Simulation summary

Sn2SeS [Pm, no. 6]; rev-vdW-DF2; ρ: 5.634 g/cm^3; mean nearest-neighbour distance: 2.684 Å; average distance from Se to its 5 nearest neighbors: 2.935 Å; average distance from S to its 5 nearest neighbors: 2.922 Å
FeAgO4 [I41/a]; r2SCAN; ρ: 5.443 g/cm^3; mean nearest-neighbour distance: 1.754 Å; cell parameter a: 4.842 Å; average distance from Fe to its 4 nearest neighbors: 1.642 Å
Co4Ru2NiPdCu6 [Amm2, no. 38]; r2SCAN; ρ: 9.782 g/cm^3; mean nearest-neighbour distance: 2.524 Å; cell parameter a: 3.649 Å; lattice constant b: 3.642 Å; unit-cell edge length c: 25.15 Å; average distance from Ni to its 12 nearest neighbors: 2.576 Å
In3GaSe4 [Pm-3m, no. 221]; r2SCAN; ρ: 6.294 g/cm^3; mean nearest-neighbour distance: 2.888 Å; cell parameter a: 5.775 Å; average distance from In to its 6 nearest neighbors: 2.888 Å; average distance from Ga to its 6 nearest neighbors: 2.888 Å
Cs2Ga2P2O [C2/m, no. 12]; r2SCAN; ρ: 4.561 g/cm^3; mean nearest-neighbour distance: 2.415 Å; cell parameter a: 12.12 Å; lattice constant b: 3.984 Å; unit-cell edge length c: 8.447 Å; cell angle beta (conventional cell): 120.4 deg
Mo4Se6TeS [P1]; r²SCAN+D3(BJ); ρ: 6.514 g/cm^3; mean nearest-neighbour distance: 2.530 Å; cell parameter a: 6.566 Å; lattice constant b: 6.804 Å; unit-cell edge length c: 7.386 Å; average distance from Te to its 3 nearest neighbors: 2.791 Å
AlGaSSe2 [Cc]; r2SCAN; ρ: 3.920 g/cm^3; mean nearest-neighbour distance: 2.288 Å; cell parameter a: 6.756 Å; lattice constant b: 11.39 Å; unit-cell edge length c: 6.758 Å; cell angle beta (conventional cell): 111.0 deg
Cd2Hg2SSe3 [Amm2, no. 38]; r2SCAN; ρ: 6.543 g/cm^3; mean nearest-neighbour distance: 2.615 Å; cell parameter a: 4.321 Å; lattice constant b: 8.644 Å; unit-cell edge length c: 12.16 Å; average distance from Cd to its 4 nearest neighbors: 2.631 Å
Si2Sb2Te3S3 [P1, no. 1]; rev-vdW-DF2; ρ: 4.597 g/cm^3; mean nearest-neighbour distance: 2.404 Å; cell parameter a: 6.799 Å; lattice constant b: 6.801 Å; unit-cell edge length c: 7.938 Å; mean nearest-neighbour distance of Te: 2.539 Å
Ca2Sc2AlSe6 [C2/m, no. 12]; r2SCAN; ρ: 4.194 g/cm^3; mean nearest-neighbour distance: 2.692 Å; cell parameter a: 6.803 Å; lattice constant b: 11.74 Å; unit-cell edge length c: 7.037 Å; cell angle beta (conventional cell): 109.1 deg
BaSrScTiO6 [F-43m, no. 216]; r2SCAN; ρ: 5.189 g/cm^3; mean nearest-neighbour distance: 2.152 Å; cell parameter a: 8.091 Å; average distance from Ba to its 12 nearest neighbors: 2.861 Å; average distance from Sr to its 12 nearest neighbors: 2.861 Å
MgZr3Co3Ru [Cm, no. 8]; r2SCAN; ρ: 7.495 g/cm^3; mean nearest-neighbour distance: 2.694 Å; average distance from Ru to its 8 nearest neighbors: 2.790 Å; average distance from Co to its 8 nearest neighbors: 2.736 Å
Mg3Mn2SnBr18 [P-1, no. 2]; r2SCAN; ρ: 4.434 g/cm^3; mean nearest-neighbour distance: 2.544 Å; cell parameter a: 6.992 Å; lattice constant b: 9.568 Å; unit-cell edge length c: 11.29 Å; average distance from Sn to its 6 nearest neighbors: 2.629 Å
V5FeC2 [Pmn21, no. 31]; r2SCAN; ρ: 6.609 g/cm^3; mean nearest-neighbour distance: 2.067 Å; cell parameter a: 6.648 Å; lattice constant b: 5.314 Å; unit-cell edge length c: 4.759 Å; average distance from V to its 2 nearest neighbors: 2.118 Å
Ni4ZrTi3 [I4/mmm, no. 139]; r2SCAN; ρ: 6.900 g/cm^3; mean nearest-neighbour distance: 2.531 Å; cell parameter a: 6.190 Å; unit-cell edge length c: 11.80 Å; average distance from Ti to its 8 nearest neighbors: 2.634 Å; average distance from Zr to its 8 nearest neighbors: 2.682 Å
Hf2Ta2Te3SSe4 [Cm, no. 8]; r²SCAN+D3(BJ); ρ: 7.922 g/cm^3; mean nearest-neighbour distance: 2.619 Å; cell parameter a: 12.74 Å; lattice constant b: 7.317 Å; unit-cell edge length c: 9.013 Å; cell angle beta (conventional cell): 133.7 deg
Sc3InZn2N2 [Amm2, no. 38]; r2SCAN; ρ: 5.386 g/cm^3; mean nearest-neighbour distance: 2.348 Å; cell parameter a: 4.395 Å; lattice constant b: 3.312 Å; unit-cell edge length c: 17.30 Å; average distance from Sc to its 2 nearest neighbors: 2.202 Å
PtRh3Ni2Al6 [I4mm, no. 107]; r2SCAN; ρ: 8.375 g/cm^3; mean nearest-neighbour distance: 2.527 Å; cell parameter a: 4.130 Å; unit-cell edge length c: 18.21 Å; average distance from Rh to its 14 nearest neighbors: 2.748 Å; average distance from Pt to its 14 nearest neighbors: 2.774 Å
Fe6PdPt3Ni4 [P1, no. 1]; PBEsol; ρ: 12.21 g/cm^3; mean nearest-neighbour distance: 2.528 Å; cell parameter a: 4.503 Å; lattice constant b: 6.781 Å; unit-cell edge length c: 6.863 Å; average distance from Pt to its 12 nearest neighbors: 2.595 Å
Hf3Zr3Al2C2 [Cm, no. 8]; r2SCAN; ρ: 8.308 g/cm^3; mean nearest-neighbour distance: 2.410 Å; cell parameter a: 11.53 Å; lattice constant b: 3.375 Å; unit-cell edge length c: 9.115 Å; cell angle beta (conventional cell): 90.05 deg
ScPt4Au [F-43m, no. 216]; r2SCAN; ρ: 16.59 g/cm^3; mean nearest-neighbour distance: 2.772 Å; cell parameter a: 7.425 Å; average distance from Pt to its 6 nearest neighbors: 2.625 Å
ScMn3S4 [Pm-3m, no. 221]; r2SCAN (remark: not the ground state); ρ: 3.989 g/cm^3; mean nearest-neighbour distance: 2.601 Å; cell parameter a: 5.201 Å; average distance from Sc to its 6 nearest neighbors: 2.601 Å; average distance from Mn to its 6 nearest neighbors: 2.601 Å
CaMg5AlGa [C2/c, no. 15]; PBEsol; ρ: 2.317 g/cm^3; mean nearest-neighbour distance: 2.837 Å; cell parameter a: 9.434 Å; lattice constant b: 10.59 Å; unit-cell edge length c: 8.245 Å; cell angle beta (conventional cell): 116.0 deg
Co2NiPtB4 [Cm, no. 8]; r2SCAN; ρ: 10.11 g/cm^3; mean nearest-neighbour distance: 1.949 Å; cell parameter a: 7.346 Å; lattice constant b: 3.046 Å; unit-cell edge length c: 6.090 Å; cell angle beta (conventional cell): 90.16 deg
YAl2InN4 [C2/m, no. 12]; PBEsol; ρ: 6.009 g/cm^3; mean nearest-neighbour distance: 2.121 Å; cell parameter a: 10.46 Å; lattice constant b: 3.140 Å; unit-cell edge length c: 5.361 Å; cell angle beta (conventional cell): 99.98 deg
Sc8Ir2CuAu3In2 [Pm, no. 6]; r2SCAN; ρ: 8.843 g/cm^3; mean nearest-neighbour distance: 2.778 Å; cell parameter a: 8.244 Å; lattice constant b: 4.763 Å; unit-cell edge length c: 8.254 Å; cell angle beta (conventional cell): 109.4 deg
In6Ga3BP4As6 [C2]; r2SCAN; ρ: 5.144 g/cm^3; mean nearest-neighbour distance: 2.423 Å; cell parameter a: 5.741 Å; lattice constant b: 29.05 Å; unit-cell edge length c: 5.740 Å; cell angle beta (conventional cell): 90.19 deg
Sc6As4TeS [C2/m]; r2SCAN; ρ: 4.844 g/cm^3; mean nearest-neighbour distance: 2.676 Å; cell parameter a: 6.739 Å; lattice constant b: 11.68 Å; unit-cell edge length c: 6.727 Å; cell angle beta (conventional cell): 109.3 deg
MgLa2IrRh2Ga4 [I212121, no. 24]; r2SCAN; ρ: 8.289 g/cm^3; mean nearest-neighbour distance: 2.689 Å; cell parameter a: 5.922 Å; lattice constant b: 5.924 Å; unit-cell edge length c: 22.36 Å; average distance from Ir to its 5 nearest neighbors: 2.547 Å
Ta4CoNiAl6 [P2/m]; r2SCAN; ρ: 9.529 g/cm^3; mean nearest-neighbour distance: 2.587 Å; average distance from Ni to its 6 nearest neighbors: 2.455 Å; average distance from Co to its 6 nearest neighbors: 2.443 Å
NbPtGe [Pnma, no. 62]; r2SCAN; ρ: 12.45 g/cm^3; mean nearest-neighbour distance: 2.525 Å; cell parameter a: 6.519 Å; lattice constant b: 3.909 Å; unit-cell edge length c: 7.547 Å; average distance from Pt to its 12 nearest neighbors: 2.839 Å; vs observed: a = 6.447, b = 3.927, c = 7.502 Å (powder XRD, on the paper's own axes)
Ba3Hf3As5P [Cm, no. 8]; r2SCAN; ρ: 7.129 g/cm^3; mean nearest-neighbour distance: 2.851 Å; cell parameter a: 7.034 Å; lattice constant b: 12.19 Å; unit-cell edge length c: 7.719 Å; cell angle beta (conventional cell): 107.7 deg